Calculated properties

Formula & Space group & System & Theory & Remark & Result & experimental value \\
\hline
ordered Ga$_{0.75}$Al$_{0.25}$P$_{0.75}$Sb$_{0.25}$ & No. 25 & - & SCAN & doubtful & electron effective mass m* 0.18 m_e & - \\
3C-SiC & F-43m & (110) surface, 9.2 Å film, hydrogen-capped & GGA-PBEsol & - & calculated band gap 1.9 eV & bulk SiC (β (cubic, diamond-type), F-43m): band gap 2.2 eV \\
MnSnO$_4$ & No. 10 & neutral vacant oxygen site (3-fold site), relative to the pure elements, supercell of 24 atoms & BLYP & doubtful: it includes the strain energy of another functional's geometry & formation enthalpy 2.6 eV & - \\
Be$_5$Pd & No. 8 & neutral interstitial carbon, (110) biaxial strain ε = -0.5%, 36-atom cell, Pd-rich limit & PET-OMat-S (machine-learned potential) & - & formation enthalpy 3.1 eV & - \\
BaFeCoAs$_2$(100) & No. 119 & 3.9 Å thick & GGA-PBE & doubtful & E$_{surf}$ 1.1 J m⁻² & - \\
ordered Cs$_{0.5}$K$_{0.5}$HF$_2$ & No. 97 & - & GGA-PBE & - & electron effective mass m* 0.53 m_e & - \\
Li2AgCd & F-43m & - & PET-OMAD-S (machine-learned potential) & - & lowest zone-center optical phonon frequency (negative if imaginary) 122.8 cm⁻¹ & - \\
AuAg3 & Pmmn & - & GGA-PBEsol & - & unit-cell parameter a 2.845 Å; b lattice parameter 9.431 Å; length of lattice vector c 4.983 Å; density ρ 12.93 g/cm^3; mean nearest-neighbour distance 2.845 Å; min. internuclear distance 2.845 Å & - \\
MnCoF$_4$ & - & (100) film, t$_{film}$ ≈ 10 Å, surface ∥ parent {110}_tet & HSE03 & not the ground state & net magnetization 1.3 μB per atom & - \\
CoAl$_3$ & No. 166 & - & GGA-PBEsol & - & V/N 14 A^3/atom & - \\
3R-MoS$_2$ & No. 160 & sheet, N = 4 layers & PBE+D3(BJ) & doubtful & VBM depth below vacuum 5.1 eV & MoS2 (2H monolayer, P63/mmc): ionisation energy 6.02 eV (monolayer, UPS) \\
Sc6GaTe2 & P-62m & neutral Sc vacancy (12-fold site), 27-atom cell, from the pure elements & PET-OMat-S (machine-learned potential) & - & formation enthalpy 1.4 eV & - \\
wurtzite HgS & - & - & GGA-PBE & - & V/N 27 A^3/atom & HgS (F-43m): volume 25.05 Å³/atom (diffraction) \\
WSn$_2$(0001) & No. 180 & 7.5 Å thick & GGA-PBEsol & - & work function Φ 4.2 eV & - \\
SiGe & P21 & - & GLLB-SC & - & calculated band gap 1.4 eV & Si0.5Ge0.5 (alloy, amorphous): optical gap 1.45 eV (film, hydrogenated a-Si,Ge:H, about 50 at.% Ge, glow discharge, Tauc plot) \\
Sr$_2$ScVO$_6$(100) & No. 87 & 8.3 Å thick & SevenNet-l3i5 (machine-learned potential) & - & E$_{surf}$ 0.8 J m⁻² & - \\
Mg$_3$CTe & No. 221 & bismuth dopant on a tellurium site, site fraction 1/8 & vdW-DF-cx & - & calculated widest DOS gap near the Fermi level E$_F$ 0.724 eV; calculated energy gap between occupied and unoccupied states 0.000 eV & - \\
Ti2SiGe & P21/m & Zr substituting for Ti (site 1 of 4), 1 in 16 & GGA-PBEsol & - & mean density of states in a window of roughly ±0.4 eV centred on E$_F$ 0.448 states/eV per atom & - \\
InGaZnO4 & R3m & neutral Li interstitial, 28-atom cell & GGA-PBEsol & - & maximum displacement of a host atom from its unrelaxed position 0.112 Å & - \\
PdNiGaAl & P4mm & - & PET-OMat-S (machine-learned potential) & - & B$_0$ 144 GPa & - \\
LaRh$_3$B$_2$ & No. 191 & neutral vacant rhodium site, simulation box of 36 atoms & GGA-PBEsol & - & mean density of states in a window of roughly ±0.4 eV centred on E$_F$ 0.466 states/eV per atom & - \\
Mg$_2$Y Laves phase(10-10) & - & 10.4 Å thick & GGA-PBE & - & mean density of states in a window of roughly ±0.2 eV centred on E$_F$ 1.031 states/eV per atom & - \\
ordered Ga$_{0.5}$Al$_{0.5}$N & No. 156 & zinc dopant on an aluminum site (site 2 of 3), doped with 16.7% zinc & LDA & - & calculated widest DOS gap near the Fermi level E$_F$ 1.592 eV; calculated energy gap between occupied and unoccupied states 0.000 eV & - \\
ZnCdHg$_{10}$Te$_{12}$ & No. 1 & - & rev-vdW-DF2 & - & E$_{form}$ -0.2 eV per atom & - \\
2H-WTe$_2$ & - & sheet, number of layers: 1 & rSCAN & - & electron affinity (EA) 3.6 eV & - \\
TiVGe$_4$(110) & No. 22 & 4.3 Å thick & GGA-PBE & - & mean density of states in a window of roughly ±0.2 eV centred on E$_F$ 0.524 states/eV per atom & - \\
wurtzite CdSe & P63mc & (10-10) surface, 3.7 Å film & GGA-PBEsol & - & mean nearest-neighbour distance 2.560 Å; separation of the film's two opposite outermost atomic planes 1.893 Å; min. internuclear distance 2.560 Å & - \\
Ni$_2$ZnGa & No. 123 & - & GGA-PBEsol & - & V/N 12 A^3/atom & - \\
stishovite (SiO2) & P42/mnm & neutral O vacancy, 24-atom cell & HSE06@PBE & - & calculated widest DOS gap near the Fermi level E$_F$ 4.983 eV; calculated energy gap between occupied and unoccupied states 4.983 eV & undoped SiO2 (P42/mnm): optical gap 8.75 eV (single crystal, 290 K, optical absorption threshold) \\
HfC & No. 139 & nitrogen dopant on a carbon site, -0.8% biaxial strain in the (001) plane, 1/16 doping & GGA-PBE & - & unit-cell parameter a 3.260 Å; length of lattice vector c 4.655 Å; average bond length at the dopant site (6 nearest neighbors) 2.319 Å; relative change in volume per atom -0.173 % & - \\
ZrSeTe & No. 156 & - & LDA & doubtful: it includes the strain energy of another functional's geometry & E$_{form}$ -1.1 eV per atom & - \\
ordered Sn$_{0.5}$Ge$_{0.5}$S$_{0.5}$Te$_{0.5}$(11-20) & No. 160 & 6.2 Å thick & GGA-PBEsol & - & E$_{surf}$ 0.4 J m⁻² & - \\